DFT results

With PBE, we obtain for orthorhombic Ba2Hf2O5S (Pmmm) (pressurized to 9 GPa) a calculated Eg^dir of 2.253 eV.
Calculations on tetragonal LiLaTi2O6 (I-42m) (pressurized to 6 GPa) with PBEsol0 yield a calculated Eg^dir of 4.392 eV.
Calculations on tetragonal CuS (copper(II) sulfide) (P42/mmc) (pressurized to 5 GPa) with LDA yield an average volume per atom of 16.2 A^3/atom. Experimentally, CuS (P63/mmc) at ambient pressure has a volume of 17.04 Å³/atom (diffraction).
With r2SCAN+rVV10, we obtain for tetragonal MnZnO2 (I41/amd) a DOS near EF (about ±0.2 eV) of 0.041 states/eV per atom, an electron spin polarization in an energy window around EF of 83.50 % and a largest atomic spin magnetic moment of 4.531 μ_B.
With PBEsol, we obtain for a 2D sheet of Cu2WS4 (copper tungsten sulfide) (uniaxial strain of +2% in the sheet plane, transverse to the shortest primitive vector) an EA of 4.15 eV.
Calculations on zinc-blende SiGe (F-43m) with PBEsol yield a ν_VRH of 0.213, an empirically predicted hardness HV of 8.673 GPa, a longitudinal sound velocity vl (polycrystalline) of 6.328 km s⁻¹, a S-wave velocity of the polycrystalline material of 3.822 km s⁻¹ and a Debye characteristic temperature from elastic data of 454.0 K.
Calculations on monoclinic ordered MoSe0.75Te1.25 (Pm) with rev-vdW-DF2 yield an average volume per atom of 23.5 A^3/atom.
With optB88-vdW, we obtain for NiFe (P-6m2) (+1.5% shear strain between [1-100] and [0001]) a calculated band gap of 0.00 eV.
Calculations on RuCoNi2Si8 (R3m) with PBEsol yield an average volume per atom of 13.3 A^3/atom.
Calculations on KLiSe2 (P63/mmc) (on the lattice of KLiS2) with HSE06@PBE yield a calculated band gap of 1.67 eV.
With PBE, we obtain for orthorhombic TaVS5 (Pmm2) an average volume per atom of 30.3 A^3/atom.
Calculations on monoclinic CdHg3Se2Te2 (Pm) (under biaxial strain of -3.6% in the (001) plane, other dimensions fixed) with PBEsol yield an E_strain of 27.77 meV atom⁻¹ and a half-trace of the in-plane stress tensor (compression negative) of -3.627 GPa.
With rigid-ion Morse (force field), we obtain for hexagonal gadolinium oxide (P-3m1) an average volume per atom of 14.9 A^3/atom. Experiment gives Gd2O3 (Ia-3) a volume of 15.70 Å³/atom (diffraction).
Calculations on a 2D sheet of MoSe2 (molybdenum diselenide) (+1.5% equibiaxial in-plane strain) with PBEsol yield a valence band maximum below the vacuum level of 5.43 eV.
Calculations on trigonal In2NP (P3m1) with PBEsol yield a density of 5.687 g/cm³, an average nearest-neighbor distance of 2.262 Å, a lattice parameter a of 3.812 Å, a lattice parameter c of 6.372 Å and a ⟨dNN⟩ (P site, 4-fold coordination) of 2.479 Å.
With PBE+D3(BJ), we obtain for demicheleite-(Cl) (bismuth sulfochloride) an average volume per atom of 25.2 A^3/atom. When it is measured, the volume is 25.79 Å³/atom (diffraction).